Simulation summary

Crystal	Symmetry	System	Theory	Remark	Result	observed
trigonal V2Ag2MgBaO8	P-3	-	N12-SX	-	computed minimum direct energy gap 4.414 eV	-
BiGaTeO6	P312	-	DFT (PBEsol)	-	computed minimum direct energy gap 2.328 eV	band gap 3.49 eV (298 K, UV-vis diffuse reflectance)
9R-zinc sulphide	-	-	DFT (PBEsol)	-	computed minimum direct energy gap 2.131 eV	ZnS (zinc blende, F-43m): band gap 3.68 eV (direct, bulk)
Sr2AlNbO6	P4/mmm	+2% uniaxial strain along [001], other dimensions held	DFT (LDA)	-	computed minimum direct energy gap 1.282 eV	-
rhombohedral Cd5SSeTe3	R3m	+4.5% biaxial strain in the (0001) plane, other dimensions held	DFT (r2SCAN)	-	computed minimum direct energy gap 0.577 eV	-
monoclinic Pb5Zn3Se4Te4	Cm	-	hybrid DFT (HSE06)	-	computed minimum direct energy gap 1.582 eV; median energy of optical transitions 3.990 eV	-
hexagonal CuCNS	P63mc	-	LAK	-	computed minimum direct energy gap 2.546 eV	CuCNS (rhombohedral beta-CuCNS, R3m): smallest direct gap 3.84 eV (film, UV-vis absorption)
cubic BiNa2Cs	Fm-3m	-	DFT (PBEsol)	doubtful: the gap is so narrow that the bands may be crossed or inverted	computed minimum direct energy gap 0.085 eV	-
monoclinic SnZnAg2STe3	Cm	+2% biaxial strain in the (001) plane	hybrid DFT (HSE06)	-	computed minimum direct energy gap 0.441 eV	-
trigonal Fe2MgSr3O9	P3m1	-	DFT (r2SCAN)	-	computed minimum direct energy gap 0.932 eV	-
GaAl4N2P3	I-4m2	-	hybrid DFT (HSE06)	-	computed minimum direct energy gap 0.625 eV; median energy of optical transitions 6.085 eV	-
orthorhombic CaS2 (calcium disulfide)	Pna21	-	DFT (r2SCAN)	-	computed minimum direct energy gap 2.475 eV	-
hexagonal CaHfO3 (calcium hafnate)	P63/mmc	-	DD-PBE0	-	computed minimum direct energy gap 5.811 eV	-
rhombohedral RbCsBr2Cl4	R-3m	-	hybrid DFT (HSE06)	-	computed minimum direct energy gap 3.970 eV; Voigt–Reuss–Hill shear modulus 4.25 GPa; VRH Young's modulus 11.17 GPa; elastic stiffness coefficient c11 14.93 GPa; elastic stiffness coefficient c12 8.16 GPa; elastic stiffness coefficient c13 4.27 GPa	-
monoclinic C8H10N2	P21/c	at 6 GPa	rVV10	doubtful: the cell isn't fully relaxed	computed minimum direct energy gap 5.299 eV	-
SrWO4	P2/c	+1.5% uniaxial strain along [001]	hybrid DFT (HSE06)	-	computed minimum direct energy gap 4.851 eV	-
ZnAlPSe	R3m	-	DD-PBE0	-	computed minimum direct energy gap 3.046 eV	-
trigonal ZnBAsO5	P3121	-	hybrid DFT (HSE06)	-	computed minimum direct energy gap 3.807 eV	-
CuInSi2O6	R3	-	sX-LDA	-	computed minimum direct energy gap 3.007 eV	-
cubic InSrBaSbO6	F-43m	-	hybrid DFT (HSE06)	-	computed minimum direct energy gap 2.824 eV	-
tetragonal AgBa2SbO6	I4/m	+2.4% uniaxial strain along [001], other dimensions held	SCAN0	-	computed minimum direct energy gap 3.150 eV	-
rhombohedral Sc2MgSiO6	R-3	-	hybrid DFT (HSE06)	-	computed minimum direct energy gap 6.673 eV; Voigt–Reuss–Hill shear modulus 100.3 GPa; VRH Young's modulus 248.4 GPa; elastic stiffness coefficient c11 355.3 GPa; elastic stiffness coefficient c12 132.0 GPa; elastic stiffness coefficient c13 51.48 GPa	-
rhombohedral In4Ca2SrO9	R32	-	rSCAN	-	computed minimum direct energy gap 2.189 eV	-
zinc blende beryllium sulfide	F-43m	-	DD-RSH-CAM	-	computed minimum direct energy gap 7.445 eV	-